DFT results

| Formula | Space group | System | Functional | Result | experiment |
|---|---|---|---|---|---|
| AgPbAsS3 | P21/c | - | r2SCAN meta-GGA | volume per atom 24 Å³ per atom | volume = 22.90 Å³/atom (diffraction) |
| ScAl3N4 | Amm2 | C substituting for N (next to 4 Al), 1 in 32 | HSE06 hybrid DFT | cell length a 3.165 Å; unit cell dimension b 6.403 Å; cell length c 9.037 Å; ⟨dNN⟩ (dopant site, 4-fold coordination) 2.053 Å; volumetric strain based on volume per atom 0.592 % | - |
| Zr₃NbC₂N₂ | P6̄m2 | Sb_Nb, 1 in 4 | r2SCAN meta-GGA | near-Fermi-level density of states (DOS, window half-width ≈ 0.4 eV) 0.317 states/eV per atom | - |
| Na2MgSnSe4 | I-4 | (100) surface, 13.8 Å film | DFT-LDA | electron affinity χ 4.3 eV | - |